DFT results

[r2SCAN] Ag3PS4 (Pmn21), +1% biaxial strain in the (001) plane: computed minimum direct band gap = 1.547 eV; vs observed: unstrained Ag3PS4 (Pmn21): band gap 2.43 eV (powder, diffuse reflectance)
[evGW@r2SCAN] Ba2InO3Br (P4/nmm, #129), +2% (001) biaxial strain: computed minimum direct band gap = 4.161 eV
[PBEsol+D3] BaAg2SiS2Te2 (C2): computed minimum direct band gap = 0.510 eV
[HSE06+D3(BJ)] Ga2TeSe (R3m): computed minimum direct band gap = 1.200 eV; vs observed: GaTe0.5Se0.5 (alloy, monoclinic, C2/m): band gap 1.8 eV (nanostructure, photoluminescence)
[LDA] B2NP (P-4m2, #115), -2% axial strain in the [001] direction: computed minimum direct band gap = 0.418 eV
[HSE06] RaPtBr6 (R-3m, #166): computed minimum direct band gap = 2.074 eV, harmonic average of the effective mass of holes over crystal directions = 1.523 m_0, Hill-averaged shear modulus GH = 5.20 GPa, Hill Young's modulus EH = 13.25 GPa, elastic stiffness constant C11 = 8.06 GPa, elastic stiffness constant C12 = 4.68 GPa
[RS-DDH] HfSSe (Pmn21): computed minimum direct band gap = 1.591 eV
[evGW0@r2SCAN] MoSTe (R3m, #160), +1% (0001) biaxial strain: computed minimum direct band gap = 1.780 eV
[TPSSh] Y2Se3 (R-3m, #166), lattice parameters set to Sc2Se3 values: computed minimum direct band gap = 2.316 eV
[HSE06] CaSnI4 (C2/m, #12): computed minimum direct band gap = 2.926 eV
[LDA (VWN)] PbGe2Si5 (I-42m, #121): computed minimum direct band gap = 0.279 eV
[vdW-DF-cx] LaLuNb2O8 (Cm, #8), ε_biax = +2% in the (001) plane, all other strains zero: computed minimum direct band gap = 3.069 eV
[HLE17] SrCa2SiCl2 (Immm, #71): computed minimum direct band gap = 0.615 eV
[PBEsol+D3] RbPbSbCl6 (P312) (remark: doubtful: it relaxed to a cell whose proportions differ from the given one's by over 8%): computed minimum direct band gap = 2.901 eV
[r2SCAN0] MgCd2Se2Te (Imm2, #44): computed minimum direct band gap = 2.879 eV
[LDA (VWN)] Ga2BP3 (P3m1): computed minimum direct band gap = 0.904 eV
[HSE06] MgCdS2 (Pmmn, #59): computed minimum direct band gap = 2.597 eV
[HSE06] Ag2TaNb5O16 (P1, #1): computed minimum direct band gap = 3.280 eV
[GW (G₀W₀@r2SCAN)] Pb3ZnSe2Te2 (R3m): computed minimum direct band gap = 1.040 eV
[r2SCAN] Ba3HfZrTiO9 (P3m1), +2% biaxial strain in the (0001) plane, other dimensions held: computed minimum direct band gap = 3.034 eV
[HLE16] KLuRuH6 (F-43m, #216): computed minimum direct band gap = 2.765 eV
[rev-vdW-DF2] Sn4SSe3 (R-3m), on the lattice of Pb4SSe3 (remark: doubtful: the gap is so narrow that the bands may be crossed or inverted): computed minimum direct band gap = 0.050 eV; vs observed: unstrained Sn4SSe3 (alloy, Pnma): band gap 0.99 eV (77 K)
[r2SCAN0] Ge2BiGaTe5 (Cm), on the lattice of Ge2BiSbTe5: computed minimum direct band gap = 1.564 eV
[CAM-B3LYP] Ga7As5Sb2 (I-4m2) (remark: doubtful: the k-mesh, or the interpolation on it, may be too coarse): computed minimum direct band gap = 4.638 eV